Computed values

wurtzite GaN with B on 6.25% of the cation sites, stress-free, one quasi-random Ga45B3N48 cell by r2SCAN (remark: not checked against measurements) => k_t^2 1.0 %
transformation of surface-bound Ta(NH2)Br2 into surface-bound Ta(HBr)(NH)Br on the nitrogen-terminated (10-11) face of epsilon-TaN by r2SCAN+rVV10//rev-vdW-DF2 (remark: the same calculation in rev-vdW-DF2 missed its lab check; only an estimate, as no saddle converged; the top lies below the separated reactants or products) => activation barrier relative to the adsorbed reactant 1.55 eV
gaseous NbF4(NCO)⁺, doublet, cation of: tetrafluoro(isocyanato)niobium by ωB97X-D3(BJ) => zero point energy (ZPE) 0.581 eV, harmonic frequency of the softest vibrational mode 28 1/cm, ω_max (harmonic) 1963 1/cm
a (111) superlattice of perovskite SrTiO3 and CaZrO3, 1 and 1 cation planes in turn, stress-free, space group Pc, pseudocubic axes a ≤ b ≤ c by PBEsol (remark: the same calculation in r2SCAN+rVV10 missed its lab check; the cell is polar, so this may be a frozen ferroelectric's response; omits the quantum motion that keeps real SrTiO3 non-polar) => frequency of the a-polarised soft phonon 112 1/cm, b-axis soft-mode frequency 163 1/cm, soft phonon frequency for polarization along c 163 1/cm, ratio of the soft-mode dielectric strength to the ionic permittivity along a 0.11, soft-mode fraction of the ionic dielectric constant along b 0.10, soft-mode fraction of the ionic dielectric tensor component ε_ion,cc 0.10
Si-I, Tc(i) center, total spin moment of 1 μB in the 0 charge state and 2 μB in the -1 charge state by HSE06 (remark: such values missed their lab check) => emission bandwidth at 0 K for electron capture by a center of charge 0 0.05 eV, emission linewidth at 0 K for hole capture by the -1 charge state 0.05 eV
CuTi2 in I4/mmm by r2SCAN => a-axis lattice constant 2.922 Å, lattice parameter c 10.685 Å; vs measured: a = 2.944, c = 10.786 Å
a-In–Ga–Zn–O with cation ratio In:Ga:Zn = 2:2:1, 98 O atoms, defect-free, melt-quenched sample 6 by r2SCAN (remark: not checked against measurements; a learned potential made the glass) => initial-state O 1s BE shift vs. the overall O mean, averaged over the 5 atoms with 2 Ga and 1 Zn nearest neighbors 0.02 eV, initial-state O 1s BE shift vs. the overall O mean, averaged over the 21 atoms with 2 In and 1 Ga nearest neighbors -0.11 eV, initial-state O 1s BE shift vs. the overall O mean, averaged over the 4 atoms with 2 In and 2 Ga nearest neighbors 0.27 eV, average initial-state O 1s XPS chemical shift from the overall mean binding energy for the 6 atoms coordinated to 2 In, 1 Ga and 1 Zn 0.03 eV, initial-state O 1s BE shift vs. the overall O mean, averaged over the 4 atoms with 2 In and 1 Zn nearest neighbors -0.47 eV, initial-state O 1s BE shift vs. the overall O mean, averaged over the 3 atoms with 3 In and 1 Ga nearest neighbors 0.17 eV
an isolated pair of neutral N and K atoms, lowest electronic state found, head-on collision, by centre-of-mass energy by scalar-relativistic r2SCAN (remark: not checked against measurements) => apsis of the collision at 1 eV 1.733 Å, apsis of the collision at 3 eV 1.497 Å, apsis of the collision at 10 eV 1.178 Å, apsis of the collision at 30 eV 0.957 Å, apsis of the collision at 100 eV 0.741 Å, apsis of the collision at 300 eV 0.541 Å
clean Mo(110), C atom (in CH3; bonded to 3 H, and to 3 Mo of the surface; one of 2 alike) of the adsorbed product of the step AlMe2* → AlMe* + Me* (earlier: AlMe3 monomer dissociates at its bond to Me), adsorption density 0.89 nm⁻² by r2SCAN on r2SCAN+rVV10 geometries (remark: the product may have lower forms) => ground-state Bader charge of C -0.58 e, C Bader charge (core-hole state, incl. hole charge) -1.30 e, Bader electron gain ΔN of the adsorbate in response to core ionization (overestimates the transferred charge) 0.63
step in which adsorbed CH3C(C)C(C)CH2 and adsorbed O react to give adsorbed CH2C(C)C(C)CH2 and adsorbed OH on Ru(0001) by rev-vdW-DF2 (remark: not checked against measurements) => reaction energy for separately adsorbed reactants and products 0.71 eV
reaction MoCl(OH)(g) + e⁻ → MoCl⁺(g) + OH(g) + 2e⁻ by PBE0-D3(BJ)//ωB97X-D3(BJ) (remark: not checked against measurements) => thermochemical onset at 0 K 12.07 eV
4H-CSi, V(C)–Ti(Si) complex, 4H polytype, charge +1, spin 1/2, on the hexagonal site of C and the quasi-cubic site of Si, about Cs symmetry, nucleus: Ti with 3 C at 2.00 to 2.13 Å, part of the defect and with the most spin by PBEsol on HSE06 geometries (remark: not checked against measurements) => quadrupole coupling constant eQV_zz/h for titanium-47 8.80 MHz
dipolar dissociation (DD) channel e⁻ + Mn(O2CH)2 → [O2CH]⁻ + [Mn(O2CH)]⁺ + e⁻ (gas phase) by B2GP-PLYP-D3(BJ)//ωB97X-D3(BJ) (remark: not checked against measurements) => thermochemical onset at 0 K 8.75 eV
interstitial N at the coincidence interface of tetragonal MoSi2(110) with Ru(0001), one solute atom per 1.24 nm², matched at 7:19 surface cells, rotated by 4.2°, Ru strained by 1.6% and 1.3% by r2SCAN (remark: not checked against measurements; an idealized interface, with no sites tried inside the Ru) => segregation energy at the most stable site, relative to an interstitial site in bulk MoSi2 (negative = favourable) -2.54 eV
isolated Ar⁰–Ru⁰ atom pair, energies in the center-of-mass system, classical scattering by the repulsive branch of the lowest state identified by scalar-relativistic r2SCAN (remark: not checked against measurements) => diffusion cross-section Q⁽¹⁾ at E = 100 eV 3.87 Å², diffusion cross-section Q⁽¹⁾ at E = 300 eV 2.39 Å², diffusion cross-section Q⁽¹⁾ at E = 1000 eV 1.27 Å², diffusion cross-section Q⁽¹⁾ at E = 3000 eV 0.620 Å²
clean Ir(111), O atom (bonded to C, and to 2 Ir of the surface) of intact adsorbed HCHO, adsorption density 0.98 nm⁻² by PBEsol ΔSCF on r2SCAN+rVV10 geometries (remark: not checked against measurements; at best metastable, as a reacted form is lower) => chemical shift of the oxygen 1s binding energy relative to oxygen bonded to carbon in HCHO vapour, corrected by adding the work function of the adsorbate-free surface -3.15 eV
gas-phase reaction Hf(OMe)3(OEt) → Hf(OH)(OMe)3 + C2H4 by PBE0-D3(BJ) (remark: not checked against measurements) => enthalpy change of the reaction at 298 K 75.0 kJ mol⁻¹, reaction entropy ΔS_r (298 K, 1 bar) 174 J/(mol K)
Ga2O3 (amorphous), Ga atom (bonded to 4 O and 2 H; to 5 O without the defect; 1.65 Å from the defect) at an O vacancy holding two H (charge 0; as two H on metals; the missing O was bonded to 3 Ga; nearest metals Ga at 1.7 Å, Ga at 1.9 Å, Ga at 2.1 Å, Ga at 2.9 Å and Ga at 3.2 Å) by r2SCAN (remark: such values missed their lab check; a learned potential made the glass) => ⁷¹Ga NMR quadrupolar coupling parameter C_Q 17.0 MHz, η_Q 0.81
the gas-phase ion-pair formation e⁻ + GaHEt2 → GaEt2⁺ + H⁻ + e⁻ by PBE0-D3(BJ)//ωB97X-D3(BJ) (remark: not checked against measurements) => thermochemical onset at 0 K 8.42 eV
corundum (Al2O3), Ir(i) center, total spin moment of 0 μB in the +3 charge state and 1 μB in the +2 charge state, with a metastable structure in the +2 charge state by DD-r2SCAN (remark: the same atoms are lower as another defect; such values missed their lab check) => classical (Franck-Condon) emission energy for radiative electron capture at charge +3 2.61 eV, E_opt (vertical), electron photoionization to the conduction band from charge +2 6.57 eV, vertical optical emission energy, defect to valence band, charge +2 before capture 3.58 eV, vertical excitation energy from the VBM to the defect level, initial charge state +3 7.54 eV
CHC adlayer on the Co/Si-terminated CoSi2(110) surface, periodic surface cell of 1.21 square nanometres by rev-vdW-DF2 (remark: lies above a mixture of thinner and denser layers in rev-vdW-DF2) => work function of the adsorbate-covered surface at 7.4 per nm² 4.14 eV, mean Bader partial charge summed over each adsorbate, at 7.4 adsorbates per square nanometer -1.28 e, work function of the adsorbate-covered surface at 8.2 per nm² 4.14 eV, mean Bader partial charge summed over each adsorbate, at 8.2 adsorbates per square nanometer -1.17 e
the aqueous reaction HCl + V(O)(OH)2(OV(O)(OH)2) → V(O)Cl(OH)2 + V(O)(OH)3, undissociated molecules at 1 mol/L in pure water, no explicit solvent by PBE0-D3(BJ)/SMD//B3LYP-D4 (remark: checked against only a few measurements) => ΔG_rxn at 25 °C -19.4 kJ mol⁻¹
gaseous SnMeF, name: fluoro(methyl)tin by r2SCAN-D4//ωB97X-D3(BJ) (remark: not checked against measurements) => vertical IP 8.77 eV, adiabatic ionization energy 8.50 eV, vertical first electron affinity 0.90 eV, EA (adiabatic) 1.02 eV, vertical electron detachment energy of the anion 1.07 eV
GaInO4Zn in P2/m, O(i)–Si(Ga) complex, cation-ordered phase, lowest-total-energy configuration at each defect charge by HSEsol (remark: not checked against measurements) => relaxation volume for q = +1, E_F at the VBM 5.3 Å^3, relaxation volume (charge state +1, electron reservoir at the CBM) 9.0 Å^3, linear strain dependence of the formation energy under in-plane biaxial tension on (001), defect charge +1, Fermi level pinned at the valence band edge 78 meV/%, strain coefficient of the formation energy for uniaxial stress along [100], tension positive, charge state q = +1, E_F = VBM -18 meV/%
monoclinic HfO2 in P21/c, Rh on Hf's site, in its lowest form at each charge by DD-r2SCAN (remark: not checked against measurements) => relaxation volume for q = -1, E_F at the VBM 1.2 Å^3, relaxation volume (charge state -1, electron reservoir at the CBM) -0.1 Å^3, linear strain dependence of the formation energy under in-plane biaxial tension on (001), defect charge -1, Fermi level pinned at the valence band edge 46 meV/%, strain coefficient of the formation energy for uniaxial stress along [100], tension positive, charge state q = -1, E_F = VBM -54 meV/%
TiN(001)/a-HfO2/TiN(001) stack with 5.2 extra O atoms per nm², Ti atom (bonded to 1 F at 1.92 Å and 5 N at 2.08 to 2.17 Å; bonded to the added F; in the electrode's outer plane) at F on O's site (1.9 Å into the amorphous HfO2 from the electrode's outer plane) in a stack by LAK ΔSCF on r2SCAN geometries (remark: atoms' shifts narrowly missed their lab check; one small model of the interface; the stack has a lower, rebuilt form) => E_B(Ti 2p, with defect) − E_B(Ti 2p, same atom without defect) 0.06 eV
B4Ir3Sc in P6_3/m, r2SCAN-optimized geometry by r2SCAN => a-axis ρ₀λ figure of merit in the constant-mean-free-path approximation 62.0 ×10⁻¹⁶ Ω m², resistivity–mean free path product for transport along c, constant-λ approximation 42.2 ×10⁻¹⁶ Ω m², resistivity times electron mean free path (same λ for all states, from the directional mean of the conductivity) 53.6 ×10⁻¹⁶ Ω m²
Ti(NH)Cl4* → Ti(HCl)NCl3* on N/Ti-terminated TiN(100) by harmonic transition-state theory on r2SCAN+rVV10//rev-vdW-DF2 (remark: the same calculation in rev-vdW-DF2 missed its lab check on barriers; no saddle was found on the path) => log10 k_fwd (s⁻¹) at 200 °C -1.3, log10 k_fwd (s⁻¹) at 300 °C 1.5, log10 k_fwd (s⁻¹) at 400 °C 3.4
the gas-phase ion-pair formation e⁻ + AlCl2(NSi2H6) → AlCl(NSi2H6)⁺ (rearranged) + Cl⁻ + e⁻ by CCSD(T)//ωB97X-D3(BJ) (remark: not checked against measurements) => thermochemical onset at 0 K 8.36 eV
YF3(010) surface, reaction Y* + F* + SiCl4(g) → YCl* + SiFCl3(g) at a top Y atom (originally bonded to 8 F), in-plane supercell area: 1.66 nm2 by RPBE//r2SCAN+rVV10 (remark: not checked against measurements) => reaction energy of the ligand's uptake -0.16 eV
scission of SiCl2I2* into SiCl2I* and I* on the (011) face of IrSi terminated by Si (axes b < a < c) by RPBE//rev-vdW-DF2 (remark: not checked against measurements) => reaction energy for separately adsorbed reactants and products -1.61 eV
gas-phase EI fragmentation Rh(NH2) + e⁻ → [NH2]⁺ + Rh + 2e⁻ by ωB97M-V//ωB97X-D3(BJ) (remark: not checked against measurements; a ground state's spin is unsure; an atom's spin-orbit lowering may be too small) => thermochemical onset at 0 K 13.84 eV